KErP4O12 (P21): calculated and measured properties

Volume: expt.: 13.68 Å³/atom (diffraction) | calculated: DFT-r2SCAN 12.94 Å³/atom